Computed values

Crystal & Space group & System & experiment & Theory & Calculated direct gap E$_g$,dir [eV] \\
\hline
orthorhombic lanthanum dititanate & Cmc2$_1$ & [010]–[100] shear strain: +3.6% & unstrained La2Ti2O7 (P21): optical gap = 4.0 eV & DFT-HSE06 & 4.576 \\
SrTiO$_3$ (STO) & Amm2 & under 6 GPa pressure & SrTiO3 (cubic perovskite, Pm-3m) at ambient pressure: smallest direct gap = 3.77 eV (single crystal, 300 K, spectroscopic ellipsometry) & HSEsol & 3.627 \\
trigonal Ge3SSeTe & P3m1 & -2.25% biaxial strain in the (11-20) plane, other dimensions held & - & HSE06@PBE & 0.729 \\
α-CsPbI3 & Pm-3m & - & - & DFT-PBEsol & 1.201 \\